Calculated properties

| crystal | symmetry | system | expt. | theory | theoretical band gap [eV] |
|---|---|---|---|---|---|
| (100)-oriented monoclinic hafnium titanate surface | C2, #5 | 9.7 Å film | HfTiO4 (orthorhombic, Pbcn): optical gap = 3.42 eV (nanostructure, nanocrystalline sputtered film, allowed indirect transition, optical transmission) | DFT-HSE06 | 4.7 |
| ScAlN2 | P4/mmm | (110) surface, 4.3 Å film | - | DFT-PBEsol | 1.1 |
| hexagonal C2HfZr | P-6m2, #187 | - | - | DFT-PBEsol | 0.0 |
| δ-Pd2Al3 | P-3m1 | (0001) surface, 5.2 Å film | - | DFT-r2SCAN | 0.0 |
| orthorhombic OsB2 | Pmmn | (100) surface, 8.6 Å film | bulk OsB2 (orthorhombic, Pmmn): band gap = 0 eV (metallic, no gap) | r2SCAN+rVV10 | 0.0 |
| HfPtS2Se2 | Imm2 | (110) surface, 15.8 Å film | - | HSE06+D3(BJ)-ATM | 0.9 |
| monoclinic zinc tin trioxide | C2/m, #12 | - | ZnSnO3 (R-3): band gap = 3.7 eV (powder, optical absorption) | HSE06@PBE | 2.8 |
| indium monoantimonide | - | slab cut parallel to the (110) plane, about 9 Å thick, with Bi for the outermost Sb | - | HSE06@PBE | 1.0 |
| Ge2N2O | - | slab cut parallel to the (110) plane, about 9 Å thick, with P for the outermost N | - | DFT-r2SCAN | 0.7 |
| NaBiS2 | R-3m | (11-20) surface, 4.1 Å film | NaBiS2 (alloy, Fm-3m): band gap = 1.4 eV (nanostructure, optical absorption) | DFT-HSE06 | 3.1 |
| β-quartz silicon(IV) oxide | - | - | SiO2 (amorphous, fused silica): band gap = 9.0 eV (298 K) | TASK | 8.7 |
| (100)-oriented monoclinic magnesium metagermanate surface | C2/m, #12 | 11.6 Å film | bulk MgGeO3 (Pbca): optical gap = 5.68 eV (polycrystal, 295 K, diffuse reflectance) | HSE06@PBE | 3.4 |
| zinc-blende CdSe | F-43m | - | band gap = 1.7 eV (zincblende, 300 K) | HSE06@PBE | 1.4 |
| monoclinic Mo2S3Se | P21/m, #11 | - | Mo2S3Se (alloy, P63/mmc): optical gap = 1.79 eV (1 layer, photoluminescence) | DFT (LDA) | 0.7 |
| monoclinic HfS3SeZr | Pm, #6 | freestanding sheet, 1 layer | - | PBE0@PBE | 2.4 |
| monoclinic Bi3SbTe6 | Cm, #8 | - | - | PBE0@PBE | 0.9 |